Calculated properties

La₁₂Ni₆Al (Im3̄) was studied in r2SCAN, where its theoretical bandgap energy equals 0.00 eV. Within PBEsol, Nb₅V₂ (I4/mmm) is found to have a theoretical bandgap energy of 0.00 eV. Within HSE06, NdAuSb2 (P4/nmm) (remark: 4f levels left out) is found to have a theoretical bandgap energy of 0.00 eV. Within r2SCAN+U, Ni₁₅RhSi₈O₃₂ (P1̄) is found to have a theoretical bandgap energy of 1.09 eV. Ca₂MgTeO₆ (C2/m) was studied in HSE06, where its theoretical bandgap energy equals 5.02 eV. Within r2SCAN, Ti₂CN (R3̄m) is found to have a theoretical bandgap energy of 0.00 eV. Within r2SCAN, scheelite-type AgTcO₄ (I4₁/a) is found to have a theoretical bandgap energy of 1.73 eV. TmFe4Si2 (Pnnm) (no spin) was studied in r2SCAN (remark: 4f levels left out), where its theoretical bandgap energy equals 0.00 eV. Within HSE06, LiFeGeO4 (Imma) is found to have a theoretical bandgap energy of 2.60 eV. SrSm2O4 (Fd-3m) was studied in HSE06 (remark: 4f levels left out), where its theoretical bandgap energy equals 5.07 eV. PbCu₁₆Si₇Se₁₆S₈ (Pm) was studied in r2SCANh, where its theoretical bandgap energy equals 0.58 eV. Within DD-r2SCANH with spin-orbit coupling, ordered CuGaTe₁.₅S₀.₅ (C2) is found to have a theoretical bandgap energy of 1.20 eV. Cs₂Pb₂Se₃ (C2/c) was studied in G0W0 with spin-orbit coupling, where its theoretical bandgap energy equals 1.70 eV. CdGa₂SnAs₄ (I4̄2m) was studied in HSE06, where its theoretical bandgap energy equals 0.63 eV. Cd3BeSe4 (P-43m) was studied in HSE06, where its theoretical bandgap energy equals 2.12 eV. SmGeO (R3̄m) was studied in HSE06 (remark: 4f levels left out), where its theoretical bandgap energy equals 1.23 eV. Within HSE06, Ca₂PI (R3̄m) is found to have a theoretical bandgap energy of 2.42 eV. Within HSE06, KBiP₂S₆ (P2₁) is found to have a theoretical bandgap energy of 3.07 eV. Experiment gives it a band gap of 2.3 eV (powder, 295 K, UV-vis diffuse reflectance). Within HSE06, Aurivillius-phase SrBi₂Ta₂O₉ (Cmc2₁) is found to have a theoretical bandgap energy of 3.75 eV. When it is measured, the band gap is 3.94 eV (photoconductivity). sanmartinite (ZnWO₄) was studied in HSE06, where its theoretical bandgap energy equals 4.40 eV. GdSbBr₆ (C2) was studied in HSE06, where its theoretical bandgap energy equals 3.74 eV. In₂O(PO₄) (P1̄) was studied in HSE06, where its theoretical bandgap energy equals 3.35 eV. Within r2SCAN, perovskite CsCdF₃ is found to have a theoretical bandgap energy of 4.15 eV. Within HSE06, Pb₂HgO₂(SO₄) (P1̄) is found to have a theoretical bandgap energy of 3.92 eV.